{"formula": "Ti5OsSi12O36", "sg": "C2", "xc": "r²SCANh", "mass density [g/cm^3]": 3.57}
{"formula": "TiZnGe", "sg": "I4/mmm", "xc": "r²SCAN", "mass density [g/cm^3]": 6.67, "E_compound − E_competing phases [meV per atom]": 28, "E_coh per atom [eV/atom]": 3.76, "N(EF) [per eV per atom]": 0.42}
{"formula": "ThCu4Zn", "sg": "F-43m", "xc": "r²SCAN", "mass density [g/cm^3]": 9.92, "E_compound − E_competing phases [meV per atom]": 32, "E_coh per atom [eV/atom]": 4.00, "N(EF) [per eV per atom]": 0.12}
{"formula": "LiCu4Mg9BeAl5Te20", "sg": "I-4", "xc": "the study of doping limits (r²SCAN+rVV10, against HSE06's band edges)", "E_pin(p-type) − E_VBM [eV]": 0.68, "EC − EF at the n-type doping limit [eV]": 1.39, "lower of the n-type and p-type doping limits [eV]": 0.68}
{"formula": "AlGeTe", "sg": "P-3m1", "xc": "r²SCAN+D4", "formation enthalpy [eV/atom]": -0.33}
{"formula": "DyCoSi", "sg": "Pnma", "case": "(101) surface plane", "xc": "r²SCAN", "specific surface energy [J m⁻²]": 1.22}
{"formula": "ZrSiBr2F6", "sg": "P-421m", "xc": "r²SCAN", "mass density [g/cm^3]": 2.49, "E_compound − E_competing phases [meV per atom]": 47, "E_coh per atom [eV/atom]": 4.86}
{"formula": "VSi4C5", "sg": "I-4", "case": "(100) surface plane", "xc": "r²SCAN", "specific surface energy [J m⁻²]": 2.89}
{"formula": "BaLaF5", "sg": "C2/c", "case": "element: F, temperature: 800, vacancies: 0", "xc": "PET-MAD corrected by r²SCAN+U, by classical dynamics", "remark": "from a line fitted to a curved Arrhenius plot, from simulated cells that differ widely", "activation energy for F diffusion in the perfect crystal from MD with a DFT-corrected potential [eV]": 0.42}
{"formula": "OsSbS", "sg": "P21/c", "xc": "DD-RSH-CAM with spin-orbit coupling", "calculated Eg^dir − Eg (DD-RSH-CAM) [eV]": 0.13}
{"formula": "Ba3Ta3O10", "sg": "Cmmm", "xc": "r²SCAN", "atomic volume [Å³ per atom]": 15.4}
{"formula": "Ca3MnN3", "sg": "P63/m", "xc": "r²SCAN", "atomic volume [Å³ per atom]": 15.9}
{"formula": "FeGaV2O8", "sg": "C2/m", "xc": "r²SCAN+U", "mass density [g/cm^3]": 4.20, "E_compound − E_competing phases [meV per atom]": 8}
{"formula": "Sr4Zn3Al2Si18", "sg": "P23", "case": "without spin polarization", "xc": "r²SCAN", "atomic volume [Å³ per atom]": 20.9}
{"formula": "Sr2Ta2O7", "sg": "Cmc21", "xc": "r²SCAN+rVV10", "atomic volume [Å³ per atom]": 13.8, "observed": "volume = 13.84 Å³/atom (diffraction)"}
{"formula": "BaLaCuTiO6", "sg": "Pma2", "xc": "r²SCAN+U", "remark": "the crystal is unstable", "energy required to liberate one O2 molecule [eV per molecule]": 0.98}